Sb<sub>4</sub>Se<sub>3</sub>Te<sub>3</sub>, two-dimensional crystal, uniaxially strained by +2.25% along a shortest lattice vector, transverse dimensions unchanged / HSE06@PBE / computed smallest direct gap: 1.196 eV
GeNBr, two-dimensional crystal / HSE06 hybrid DFT / computed smallest direct gap: 2.623 eV
ScB<sub>2</sub>N<sub>3</sub> [#63] / rev-vdW-DF2 / computed smallest direct gap: 1.999 eV
quartz (silicon(IV) oxide) [#154], +1.5% (11-20) biaxial strain, out-of-plane dimension fixed / HSE03 / computed smallest direct gap: 7.641 eV [experiment: unstrained SiO2 (P42/mnm): optical gap 8.75 eV (single crystal, 290 K, optical absorption threshold)]
InGaYN<sub>3</sub> [#8] / HSE06@PBE / computed smallest direct gap: 2.860 eV
tetragonal germanium(IV) oxide, +2% equibiaxial strain in (100) / r2SCAN+D3(BJ) / computed smallest direct gap: 1.994 eV [experiment: unstrained GeO2 (rutile, P42/mnm): band gap 4.6 eV (single crystal, spectroscopic ellipsometry)]
Pb4S3Se [Pmmm], -2.4% biaxial strain in the (001) plane / r2SCAN meta-GGA / computed smallest direct gap: 0.425 eV
Hf2ZrS2Se4, sheet, +0.75% uniaxial strain in its plane, at right angles to a shortest lattice vector / HSE06@PBE / computed smallest direct gap: 2.469 eV